Computed values

r2SCAN+rVV10 gives N8Si3Zr3 (R3) a mean electron mass of 1.08 electron masses.
PBE gives LiScF4 (R-3m) (on the lattice of LiGaF4) a mean distance to the nearest neighbour of 2.057 Å and a mean distance from the Sc site to its 2 nearest neighbours of 1.965 Å.
MACE-MPA-0 (machine-learned potential) predicts that ScLa2InO6 (R3) has a shear modulus (Hill average) of 54.32 GPa, a Young's modulus (Hill average) of 137.7 GPa, an elastic constant C11 of 239.9 GPa, an elastic constant C12 of 117.6 GPa, an elastic constant C13 of 56.75 GPa and an elastic constant C33 of 89.33 GPa.
optB88-vdW predicts that Al4PN3 (Cm) has a hole mass (harmonic mean over directions) of 0.429 m_e, a shear modulus (Hill average) of 81.32 GPa, a Young's modulus (Hill average) of 204.7 GPa, a Poisson's ratio (Hill average) of 0.259 and a Vickers hardness (empirical estimate) of 12.28 GPa.
SevenNet-l3i5 (machine-learned potential) gives TiW2ZrSi4 (Pmm2) a bulk modulus of 132 GPa.
HSE06 gives a freestanding sheet of magnesium tin sulfide (MgSnS2) a calculated band gap of 2.2 eV.
PBE gives a freestanding sheet of gallium selenide (GaSe) (-3% in-plane uniaxial strain perpendicular to the shortest lattice vector) (remark: without LO-TO splitting) a top optical phonon of 298 cm⁻¹.
LDA gives AgBiCl2Te (Cmcm) (remark: doubtful: it includes the strain energy of another functional's geometry) an energy of formation of -0.6 eV per atom.
PET-OMAD-S (machine-learned potential) gives lanthanum scandium silicide (La2Sc2Si3) (P-6m2) a shear modulus (Hill average) of 3.27 GPa, a Young's modulus (Hill average) of 9.62 GPa, an elastic constant C11 of 62.67 GPa, an elastic constant C12 of 60.87 GPa, an elastic constant C13 of 42.27 GPa and an elastic constant C33 of 96.56 GPa.
r2SCAN gives zirconium iron telluride (Zr6FeTe2) (P-62m) (shear strain of +1.5% between the [0001] and [11-20] directions) a density of states within about 0.2 eV of the Fermi level of 0.791 states/eV per atom, an energy relative to the unstrained cell of 1.183 meV/atom and a shear stress of 1.173 GPa.
EAM (force field) predicts that CoCu2Al (R3m) has a shear modulus (Hill average) of 28.86 GPa, a Young's modulus (Hill average) of 78.00 GPa, an elastic constant C11 of 135.9 GPa, an elastic constant C12 of 65.34 GPa, an elastic constant C13 of 54.03 GPa and an elastic constant C33 of 171.4 GPa.
PET-OMAD-S+D3(BJ) (machine-learned potential) gives ordered ZnS0.5Se0.5 (P-4m2) a bulk modulus of 74 GPa.
SCAN predicts that SbSe4V (P-6m2) has a net moment of 0.2 μB per atom.
PBE0 gives α-quartz-type iron phosphate (P3121) (remark: not the ground state) a net moment of 0.8 μB per atom.
PET-OMAD-S+D3(BJ) (machine-learned potential) gives ordered MoSSe0.75Te0.25 (P3m1) (remark: without LO-TO splitting) a top optical phonon of 436 cm⁻¹.
PET-MAD-S 1.6 (machine-learned potential) predicts that ordered GaSb0.75As0.25 (P3m1) has a volume of 27 Å³ per atom.
LDA gives lead mercury zinc selenide (Pb3Hg3Zn2Se8) (Cmm2) a calculated band gap of 0.4 eV.
PBEsol predicts that iron gallium nitride (Fe3GaN) (Pm-3m) has a density of 8.357 g/cm³, a mean distance to the nearest neighbour of 1.994 Å, a lattice constant a of 3.682 Å and a mean distance from the Fe site to its 2 nearest neighbours of 1.841 Å. Measurements on it find a = 3.797 Å (powder, X-ray diffraction).
PBE gives Sc3In2N5 (R-3m) a shear modulus (Hill average) of 108.5 GPa, a Young's modulus (Hill average) of 271.8 GPa, an elastic constant C11 of 367.1 GPa, an elastic constant C12 of 103.8 GPa and an elastic constant C13 of 88.64 GPa.
PBE+D3(BJ) gives ordered Hf0.5Zr0.25Ti0.25S2 (P2/m) a shortest distance from S to its first shell of neighbours of 2.447 Å and a longest distance from S to its first shell of neighbours of 2.544 Å.
LDA gives magnesium selenide (MgSe) (P63mc) an energy of formation of -1.3 eV per atom. Measurements on MgSe (phase not stated) find a formation enthalpy of -272.9 kJ/mol.
PBE predicts that thortveitite-type Mg2As2O7 (C2/m) (+2% biaxial strain in the (001) plane, other dimensions held) has a calculated band gap of 2.9 eV.
SevenNet-0 (machine-learned potential) gives Pb2TiTaO6 (P4/mmm) (remark: without LO-TO splitting) a top optical phonon of 556 cm⁻¹.
PBE gives GeIn2O7Si (Cm) (remark: doubtful) a hole mass (harmonic mean over directions) of 2.373 m_e.
r2SCAN predicts that LaInSb (I41md) (at 1 GPa) has a calculated band gap of 0.0 eV.
HSE06@PBE predicts that Hf3O8Si (Immm) (+1.6% strain along the [010] axis, no transverse cell relaxation) has a calculated smallest direct gap of 4.634 eV.
PBEsol predicts that CsCl-type HfOs has a bulk modulus of 246 GPa.
GLLB-SC predicts that Al2As4BIn (Pm) (under uniaxial strain of -1.6% in the [100] direction) has a calculated band gap of 1.0 eV.
MACE-MPA-0 (machine-learned potential) gives PbSi4Ge5 (R3m) (remark: without LO-TO splitting) a top optical phonon of 396 cm⁻¹.
PBE+D3(BJ) gives Zr2N2ClBr (Pmm2) (-0.8% biaxial strain in the (001) plane) a lattice constant a of 3.537 Å, a lattice constant b of 4.083 Å, a lattice constant c of 8.437 Å, a density of 4.440 g/cm³, a mean distance to the nearest neighbour of 2.311 Å and a shortest distance from N to its first shell of neighbours of 2.128 Å.
LDA predicts that Ga2SbB3N6 (R3) (at 3 GPa) has a calculated band gap of 1.7 eV.
WC gives AlN (Fm-3m) a calculated band gap of 4.4 eV. In experiments on AlN (wurtzite, P63mc), the band gap is 6.2 eV (300 K, direct).